When CdAl6SiSb8 (space group P-42m) is calculated with a learned potential, at 300 K with vibrations, on a structure that the potential relaxed and DFT didn't, the V(300 K) from an ML potential including phonons is 29.17 Å³/atom.
We ran a learned potential, at 300 K with vibrations, on a structure that the potential relaxed and DFT didn't on Th2S3-type Ti2O3 (space group Pnma) and found that its V(300 K) from an ML potential including phonons is 9.01 Å³/atom. Experiment gives Ti2O3 (R-3c) a volume of 10.44 Å³/atom (diffraction).
We ran a learned potential, at 300 K with vibrations, on a structure that the potential relaxed and DFT didn't on SiOS (space group I41/a, tetragonal) and found that its V(300 K) from an ML potential including phonons is 17.98 Å³/atom.
When Ti2Ta7Al6 (space group Cmmm, orthorhombic) is calculated with a learned potential, at 300 K with vibrations, on a structure that the potential relaxed and DFT didn't, the V(300 K) from an ML potential including phonons is 16.94 Å³/atom.
We ran a learned potential, at 300 K with vibrations, on a structure that the potential relaxed and DFT didn't on Ti3Co2Zn (space group Fd-3m, cubic) and found that its V(300 K) from an ML potential including phonons is 14.21 Å³/atom.
When Zn2CoMn9N12 (space group Fmmm) is calculated with a learned potential, at 300 K with vibrations, on a structure that the potential relaxed and DFT didn't, the V(300 K) from an ML potential including phonons is 9.23 Å³/atom.
We ran a learned potential, at 300 K with vibrations, on a structure that the potential relaxed and DFT didn't on Ba4Mo6O19 (space group I23, cubic) and found that its V(300 K) from an ML potential including phonons is 14.54 Å³/atom.
We ran a learned potential, at 300 K with vibrations, on a structure that the potential relaxed and DFT didn't on Ba2CrNbO6 (space group Fm-3m) and found that its V(300 K) from an ML potential including phonons is 13.00 Å³/atom.
When alpha-boron oxide (space group P3121, trigonal) is calculated with a learned potential, at 300 K with vibrations, on a structure that the potential relaxed and DFT didn't, the V(300 K) from an ML potential including phonons is 9.07 Å³/atom. In the lab, it shows a volume of 9.05 Å³/atom (diffraction).
We ran a learned potential, at 300 K with vibrations, on a structure that the potential relaxed and DFT didn't on TaIrSi (space group Pnma, orthorhombic) and found that its V(300 K) from an ML potential including phonons is 14.65 Å³/atom. In the lab, it shows a volume of 14.64 Å³/atom (diffraction).
When Rb6SrF8 (space group Fm-3m, cubic) is calculated with a learned potential, at 300 K with vibrations, on a structure that the potential relaxed and DFT didn't, the V(300 K) from an ML potential including phonons is 23.85 Å³/atom.
When Cr3Tc2C4 (space group R3m, rhombohedral) is calculated with a learned potential, at 300 K with vibrations, on a structure that the potential relaxed and DFT didn't, the V(300 K) from an ML potential including phonons is 9.39 Å³/atom.
When C12A7 electride (space group I-43d, cubic) is calculated with a learned potential, at 300 K with vibrations, on a structure that the potential relaxed and DFT didn't, the V(300 K) from an ML potential including phonons is 14.90 Å³/atom. Measurements on it find a volume of 14.79 Å³/atom (diffraction).